Ba2SiO2S2 [P2_1/m]; MACE-MPA-0+D3(BJ) (machine-learned potential); mean atomic volume 22 Å3/atom
HgS [Pmmn]; PET-OMat-S (machine-learned potential); mean atomic volume 30 Å3/atom [expt.: HgS (F-43m): volume = 25.05 Å³/atom (diffraction)]
ordered HfAl2.5Ga0.5 [C222]; DFT (PBEsol); mean atomic volume 17 Å3/atom
ordered Sn0.5Ge0.5Se0.5Te0.5 [R3m]; DFT (PBEsol); mean atomic volume 26 Å3/atom
ordered AgFeRh4Al1.5Ga0.5 [I4/mmm]; PET-OMat-S (machine-learned potential); mean atomic volume 14 Å3/atom
BaPd4Ge4 [I4/m]; DFT (r2SCAN); mean atomic volume 20 Å3/atom
BeZnSn2As4 [I-4]; PET-MAD-S 1.6 (machine-learned potential); mean atomic volume 24 Å3/atom
Sc2BiSbSe6 [Cm]; rVV10; mean atomic volume 27 Å3/atom
Nb2CoIrPb2 [P-4m2]; hybrid DFT (HSE06); mean atomic volume 19 Å3/atom
Y8C2BiSb3 [Amm2]; DFT (r2SCAN); mean atomic volume 26 Å3/atom
NiPd7Cu2 [Amm2]; EAM (force field); mean atomic volume 14 Å3/atom
K2NiF4-type Ba2SnO4; SevenNet-l3i5 (machine-learned potential); mean atomic volume 17 Å3/atom [expt.: volume = 16.17 Å³/atom (diffraction)]
Sc6Ga2N [Fm-3m]; PET-MAD-S 1.6 (machine-learned potential); mean atomic volume 19 Å3/atom
LuCuC [P4_2/mmc]; DFT (r2SCAN); mean atomic volume 15 Å3/atom
Pt5PdCo5Ni [Cm]; DFT (PBEsol); mean atomic volume 13 Å3/atom
alpha′-Ag3In [Pm-3m]; DFT (PBEsol); mean atomic volume 18 Å3/atom [expt.: volume = 17.79 Å³/atom (diffraction)]
SrSbO2Cl [Cmcm]; hybrid DFT (HSE06); mean atomic volume 19 Å3/atom
ordered In0.4Al0.4Ga0.2As0.8Sb0.2 [Imm2]; hybrid DFT (HSE06); mean atomic volume 26 Å3/atom
PtZn7Ag [Fmm2]; DFT (PBEsol); mean atomic volume 14 Å3/atom
RbLuPo2 [R-3m]; hybrid DFT (HSE06); mean atomic volume 39 Å3/atom
Au2Bi2O2SeS [Imma]; DFT (r2SCAN); mean atomic volume 19 Å3/atom
Hf3Zr3FeSn2 [P-62m]; DFT (PBEsol); mean atomic volume 20 Å3/atom
TaTe2 [Cm]; rev-vdW-DF2; mean atomic volume 27 Å3/atom [expt.: TaTe2 (C2/m): volume = 26.32 Å³/atom (diffraction)]
ZnCdO2 [Cm]; B1WC; mean atomic volume 14 Å3/atom